First-principles data

Formula	Space group	Case	measured	Method	Mean atomic volume [Å³ per atom]
In₃S₂	R3̄m, no. 166	-	-	r2SCAN+SOC	25
BaAl₂Te₄	P4/nbm, no. 125	-	volume 34.77 Å³/atom (diffraction)	LDA	33
InGaAl₂As₂Sb₂	P2, no. 3	-	-	LDA	26
In2AsN	P4/mmm	at 6 GPa	-	PET-OMat-S (machine-learned potential)	18
In₄GaPAs₄	R3m, no. 160	+4.5% biaxial strain in the (0001) plane	-	PET-OMat-S (machine-learned potential)	30
Sc₆AlGaN₂	Fm3̄m, no. 225	-	-	HSE06	17
YSbO₄	P2₁/c, no. 14	-	-	MACE-MPA-0 (machine-learned potential)	13
La₂Ru₂GeSi	P4mm, no. 99	at 4 GPa	-	r2SCAN+SOC	21
silver indium ditelluride (AgInTe₂)	I4̄2m, no. 121	-0.5% biaxial strain in the (110) plane	unstrained AgInTe2 (I-42d): volume 33.02 Å³/atom (diffraction)	vdW-DF2	40
Pd₃Si	Pm3̄m, no. 221	-	-	SCAN	14
Hf₄CN₃	Pmmm, no. 47	-	-	r2SCAN	12
Ti₄W₅	P3̄m1, no. 164	-	-	EAM (force field)	17
Lu2O2Te	P-3m1	+0.5% biaxial strain in the (10-10) plane	-	r2SCAN	18
C2Si3	R3m	-	-	r2SCAN	12
ScNi₂Zn	Immm, no. 71	-	-	r2SCAN+rVV10	13
HfTe	I4₁md, no. 109	-	-	r2SCAN+SOC	23
Sr₂Sc₃InO₈	Cm, no. 8	+2.25% biaxial strain in the (100) plane	-	vdW-DF3-opt1	13
Mg₅SSe₄	Immm, no. 71	+2.4% uniaxial strain along [010]	-	PBEsol	20
PtSn₂Se₆	R3̄, no. 148	-	-	r2SCAN+D3(BJ)	25
WMoSi₂C₄	P3m1, no. 156	-1% uniaxial strain along [0001]	-	PET-OMat-S (machine-learned potential)	12
NbPd₂	Cmcm, no. 63	-	-	MACE-MPA-0 (machine-learned potential)	16
In₂BNP₂	Cm, no. 8	-0.75% uniaxial strain along [001]	-	PBEsol	17
Ti₄B₃C	Cm, no. 8	-	-	SevenNet-l3i5 (machine-learned potential)	10
LaSnN	P4/nmm, no. 129	-	-	PBEsol	24